DFT results

At the DFT-r2SCAN level, YAgSe2 (P-3m1) (remark: without LO-TO splitting) shows a highest optical phonon frequency at Γ of 205 1/cm.
When YTaO4 (M fergusonite (monoclinic)) is measured, the highest zone-centre phonon is 825 cm⁻¹ (Raman-active modes only, Raman spectroscopy). At the SevenNet-l3i5 (machine-learned potential) level, YTaO4 (Cmc21) (remark: without LO-TO splitting) shows a highest optical phonon frequency at Γ of 884 1/cm.
According to DFT-r2SCAN, monoclinic WO3 (P21/c) (-2% uniaxial strain along [100]) (remark: without LO-TO splitting) has a highest optical phonon frequency at Γ of 1073 1/cm.
According to r²SCAN+D3(BJ), Rb$_2$NaTcO$_4$ (I$\bar{4}$, No. 82) (remark: without LO-TO splitting) has a highest optical phonon frequency at Γ of 810 1/cm.
According to DFT-PBEsol, Ba$_2$P (I4/mmm, No. 139) (remark: without LO-TO splitting) has a highest optical phonon frequency at Γ of 224 1/cm.
At the DFT-r2SCAN level, K2Sn2PSb (P3m1) (remark: without LO-TO splitting) shows a highest optical phonon frequency at Γ of 272 1/cm.
Measurements on CdTe (F-43m) find a highest zone-centre phonon of 141 cm⁻¹ (Raman scattering). According to DFT-PBEsol, CdTe (R3m, No. 160) (remark: without LO-TO splitting) has a highest optical phonon frequency at Γ of 156 1/cm.
At the SOGGA level, Cs$_2$K$_2$ZnAs$_2$ (R$\bar{3}$m, No. 166) (remark: without LO-TO splitting) shows a highest optical phonon frequency at Γ of 323 1/cm.
At the BEEF-vdW level, PbCdSn2Te4 (P2/m) (remark: without LO-TO splitting) shows a highest optical phonon frequency at Γ of 108 1/cm.
At the PET-MAD-S 1.6 (machine-learned potential) level, RaSrF2 (R-3m) (remark: without LO-TO splitting) shows a highest optical phonon frequency at Γ of 262 1/cm.
At the SG4 level, K$_2$InF$_5$ (P4/mmm, No. 123) (remark: without LO-TO splitting) shows a highest optical phonon frequency at Γ of 550 1/cm.
According to PET-OMat-S+D3(BJ) (machine-learned potential), LiTaOsPb (F$\bar{4}$3m, No. 216) (remark: without LO-TO splitting) has a highest optical phonon frequency at Γ of 385 1/cm.